Hf₅GaSb₂ in I4/mcm
functional: DFT (PBE)
heat of formation: -0.52 eV/atom

YNiAl4 in Cmcm
functional: r2SCAN meta-GGA
density: 4.15 g/cm^3
signed distance to the hull of all other phases (positive above): -3 meV/atom
crystal binding energy relative to isolated atoms: 4.44 eV/atom
DOS at EF: 0.32 per eV per atom

Li₄TiO₄ in Cmcm
functional: r2SCAN meta-GGA
average volume per atom: 9.9 Å3/atom

LiBaYAs2 in I-4m2
functional: HSEsol
net magnetization: 0.00 μB/atom

VOBr₂ in Imm2
functional: HSE06+D3
average volume per atom: 20.7 Å3/atom

YFeBr in P3̄m1
functional: PBEsol+DMFT at 600 K
relative DMFT spectral weight of the magnetic ions at the poorer gap edge (taken as 0 for no gap or a gap set by a wide band): 0.0 %

ScF₃ in Pm3̄m, compare: structure
functional: DFT (PBE)
electronic band gap at the PBE level: 6.14 eV

HfSeS₂ in Pm
functional: HSE06+D3
heat of formation: -1.32 eV/atom

Ag₂BaSnS₄ in I222
functional: r2SCAN+rVV10
density: 5.04 g/cm^3
signed distance to the hull of all other phases (positive above): -30 meV/atom
crystal binding energy relative to isolated atoms: 3.97 eV/atom
lab value: density 4.994 g/cm³ (orthorhombic, directly measured density)

Cu₅ScS₄ in C2/m
functional: HSE06 hybrid DFT
computed E_gap: 1.47 eV

BrF₃ in Cmc2₁
functional: r2SCAN+rVV10
density: 3.81 g/cm^3
signed distance to the hull of all other phases (positive above): -27 meV/atom
crystal binding energy relative to isolated atoms: 1.99 eV/atom

Na₄CoO₄ in P2₁2₁2₁
functional: r2SCAN meta-GGA
computed E_gap: 1.40 eV

Fe₂O₃ in C2
functional: r2SCAN meta-GGA
average volume per atom: 10.7 Å3/atom
lab value: Fe2O3 (R-3c): volume 10.04 Å³/atom (diffraction)

La3Ni5Zn4 in Cm
functional: r2SCAN meta-GGA
bulk elastic modulus: 96 GPa

Cs2AuSbCl6 in Fm-3m
functional: r2SCAN+rVV10
heat of formation: -1.44 eV/atom

Ni(OH)₃ in R3, double counting: following, kelvin: 600
functional: PBEsol+DMFT at 600 K
relative DMFT spectral weight of the magnetic ions at the poorer gap edge (taken as 0 for no gap or a gap set by a wide band): 3 %

BaSr₂SnS₄ in P4/mmm
functional: r2SCAN meta-GGA
density: 4.09 g/cm^3
signed distance to the hull of all other phases (positive above): 83 meV/atom
crystal binding energy relative to isolated atoms: 4.49 eV/atom

FeCo₂PdN in P4/mmm
functional: r2SCAN meta-GGA
density: 8.85 g/cm^3
signed distance to the hull of all other phases (positive above): 10 meV/atom
crystal binding energy relative to isolated atoms: 4.70 eV/atom
DOS at EF: 0.56 per eV per atom

IrO2F2 in I41md
functional: a study of an altermagnet's splitting in HSE06 (with r2SCAN's k-mesh correction)
remark: from a coarse k-mesh
HSE06 mean altermagnetic band splitting: 0.046 eV

SbAsTe₃ in R3c
functional: an optimally tuned hybrid with spin-orbit coupling
computed E_gap: 1.19 eV

AcAsTe in Pnma
functional: DFT (PBE)
density: 7.55 g/cm^3
signed distance to the hull of all other phases (positive above): -31 meV/atom
crystal binding energy relative to isolated atoms: 4.29 eV/atom

Na₃CuC₄ in R3m
functional: r2SCAN meta-GGA
average volume per atom: 19.8 Å3/atom

BeGeS₃ in P2₁
functional: r2SCAN meta-GGA
heat of formation: -0.68 eV/atom

GeSe2 in Fdd2
functional: r2SCAN+rVV10
average volume per atom: 29.2 Å3/atom